PET-OMAD-S (machine-learned potential) run on bismuth monotelluride (BiTe) (space group Fm3̄m) finished: V/N = 32.6 Å³/atom [measured: volume = 33.85 Å³/atom (diffraction)]
HSE run on pyrite platinum dinitride, +1.6% isotropic strain within the (001) plane finished: V/N = 9.4 Å³/atom